First-principles data

strontium metaniobate (Pmma) / GGA-PBEsol / volume: 13.4 A^3/atom [measured: SrNb2O6 (P21/c): volume 13.18 Å³/atom (diffraction)]
CrPt5 (P4/mmm) / MACE-MPA-0 (machine-learned potential) / volume: 15.1 A^3/atom
Sb4Te3 (R-3m) / r²SCAN / volume: 33.3 A^3/atom
Al2B2N3P (R3m) / rev-vdW-DF2 / volume: 10.0 A^3/atom
Mg2ZnSb2 (P3m1) / SCAN+rVV10 / volume: 24.2 A^3/atom
CuGeNS (R3m) / GGA-PBEsol / volume: 19.6 A^3/atom
CsRbPdSe2 (C2/m), C2/m order with 43% unlike pairs / HSE / volume: 31.3 A^3/atom
TiWNiAl5 (P2) / r²SCAN / volume: 14.5 A^3/atom
NbMoAl6 (P4/mmm), under uniaxial strain of -3% in the [001] direction / r²SCAN / volume: 15.1 A^3/atom
Ge4Sn4S2Te5Se (P2/m), under biaxial strain of +3% in the (001) plane / GGA-PBEsol / volume: 26.5 A^3/atom
NbW3S4Se4 (Imm2), under uniaxial strain of +3% in the [001] direction / rVV10 / volume: 20.7 A^3/atom
TiVGe (I4/mmm) / SevenNet-l3i5 (machine-learned potential) / volume: 15.1 A^3/atom